First-principles data

We ran HISS on Ca2V2O7 (#12) and found that its calculated Eg (direct) is 5.817 eV. Experimentally, Ca2V2O7 (P-1) has a band gap of 2.67 eV (powder, UV-visible absorption edge).
When RuBi2 (#58) is calculated with SOGGA, the DOS near EF (about ±0.4 eV) is 0.408 states/eV per atom.
We ran LDA on Pb_Sc in Sc2CdSe4 (#141) (sublattice concentration 1/8) (remark: doubtful: it includes the strain energy of another functional's geometry) and found that its substitution energy E_sub is 4.1 eV.
We ran PBEsol on CuCNSe (#160) and found that its volume is 19 Å^3/atom.